Calculated properties

Calculations on ordered Hf<sub>0.25</sub>Ti<sub>0.75</sub>O<sub>2</sub> (C222) (P = 8 GPa) with PBEsol yield a cell volume per atom of 11.6 Å³ per atom. Calculations on YIn<sub>2</sub>Ga<sub>9</sub>N<sub>12</sub> (P1) with PBE yield a cell volume per atom of 12.9 Å³ per atom. With PBE+D3(BJ), we obtain for GeSi<sub>2</sub>O<sub>6</sub> (C222) (P = 3 GPa) a cell volume per atom of 14.2 Å³ per atom. Calculations on W<sub>5</sub>Mo<sub>2</sub>N<sub>7</sub> (P-6m2) (P = 4 GPa) with PBEsol yield a cell volume per atom of 10.0 Å³ per atom. Calculations on SiCu<sub>3</sub> (Pm-3m) with PBE yield a cell volume per atom of 12.2 Å³ per atom. In experiments on Nb2O5 (C2/c), the volume is 11.91 Å³/atom (diffraction). With PBEsol, we obtain for niobium(V) oxide (Pmmn) a cell volume per atom of 13.9 Å³ per atom. Calculations on ordered Y<sub>3</sub>Ta<sub>0.5</sub>Nb<sub>0.5</sub>O<sub>7</sub> (C2/m) (+1.5% (010) biaxial strain) with PBE yield a cell volume per atom of 13.6 Å³ per atom. Calculations on IrHf2TaO8 (Cmm2) with MACE-MPA-0 (machine-learned potential) yield a cell volume per atom of 12.2 Å³ per atom.